Simulation summary

Compound  Symmetry  System  Functional  Remark  Result  expt.
O5 Si1 W1  Amm2  -  PET-OMat-S (machine-learned potential)  -  atomic volume 12.0 Å3/atom  -
Ge1 Nb2 Si1 Ti2  P4mm  -  GGA-PBEsol  without LO-TO splitting  ω_max(Γ) 405 cm-1  -
ZrTaV2Ge2  P4mm  -  GGA-PBEsol  -  density of states within about 0.2 eV of the Fermi energy 0.428 states/eV per atom; polycrystalline shear modulus in the Voigt-Reuss-Hill approximation 66.32 GPa; VRH Young's modulus 177.6 GPa; stiffness matrix element C11 229.9 GPa; stiffness matrix element C12 208.3 GPa; stiffness matrix element C13 106.2 GPa  -
Al1 Ca2 F8  C2/m  -  r2SCAN meta-GGA  -  lowest zone-center optical phonon frequency (negative if imaginary) 100.8 cm-1  -
Cu3 Ir1 Mg6 Rh2  C2/m  at 3 GPa  GGA-PBEsol  -  atomic volume 14.3 Å3/atom  -
α-lithium aluminate  R-3m  -  r2SCAN meta-GGA  -  atomic volume 8.0 Å3/atom  LiAlO2 (P41212): volume 10.52 Å³/atom (diffraction)
Al1 Pt5  P4/mmm  -  MS1  -  density of states within about 0.2 eV of the Fermi energy 1.081 states/eV per atom  -
Mg2 S1 Se1  R-3m  -  optB88-vdW  -  calculated VBM–CBM gap 2.06 eV  -
RuIr2  P-3m1  -  PET-OMAD-S (machine-learned potential)  -  atomic volume 13.8 Å3/atom  -
LiNbO3-type ZnSnO3  R3c  +0.75% uniaxial strain along [0001]  GGA-PBEsol  doubtful  static ε_r 16.7  -
AgAlSe2  P3m1  +1.5% uniaxial strain along [1-100]  TASK  -  calculated E_g (direct) 2.441 eV  unstrained AgAlSe2 (I-42d): band gap 2.55 eV
Ir1 Li1 Se2  R-3m  -3% biaxial strain in the (11-20) plane  WC  -  strain energy E_s 12.69 meV per atom; average in-plane stress (tensile positive) -3.742 GPa  -
Ca1 Pb1 S2  R-3m  -  WC  -  bulk modulus B 61 GPa  -
PbSnSSe  R3m  -  GGA-PBEsol  -  polycrystalline shear modulus in the Voigt-Reuss-Hill approximation 32.09 GPa; VRH Young's modulus 81.05 GPa; stiffness matrix element C11 97.56 GPa; stiffness matrix element C12 29.19 GPa; stiffness matrix element C13 44.23 GPa; stiffness matrix element C33 82.23 GPa  -
Nb1 Ru3  Pmm2  -  SevenNet-0 (machine-learned potential)  -  ΔE (vs. P63/mmc phase) 80.76 meV per atom  -
Cd1 Fe1 Rh1 Sc1  F-43m  -  GGA-PBEsol  -  density of states within about 0.2 eV of the Fermi energy 1.495 states/eV per atom; mean magnitude of the group velocity on the Fermi surface 1.431 10⁵ m/s; spin polarization near the Fermi level -78.12 %; polycrystalline shear modulus in the Voigt-Reuss-Hill approximation 31.38 GPa; VRH Young's modulus 87.15 GPa; stiffness matrix element C11 141.0 GPa  -
Ag1 In1 Se3 Sr1  Cmcm  -  r²SCAN+D3(BJ)  -  atomic volume 24.4 Å3/atom  -
SnSiO4  Cmmm  -4.5% biaxial strain in the (001) plane, other dimensions held  HSE06 hybrid DFT  -  calculated VBM–CBM gap 5.47 eV  -
Al3 Cu3 Nb1 Ta1  P4mm  -  GGA-PBEsol  -  density of states within about 0.2 eV of the Fermi energy 0.520 states/eV per atom  -
Br3 Hg2 I1  Cm  at 1 GPa  HSE06+D3  -  lowest zone-center optical phonon frequency (negative if imaginary) 12.61 cm-1  -
W2IrPt  Pmmm  -  OFR2  -  calculated VBM–CBM gap 0.00 eV  -
F6 Hf1 Sr1  R-3m  -  GGA-PBEsol  -  electron effective mass m* 0.64 m_0  -
Fe4 Pd1 Ti1  F-43m  -  r2SCAN meta-GGA  doubtful  density 7.940 g cm⁻³; nearest-neighbor distance averaged over all atoms 2.541 Å; length of lattice vector a 6.811 Å; average distance from the Ti site to its 16 nearest neighbors 2.854 Å  -
Cd3 Mg2 S5  R3m  at 2 GPa  DD-r²SCANH  -  calculated VBM–CBM gap 3.51 eV  -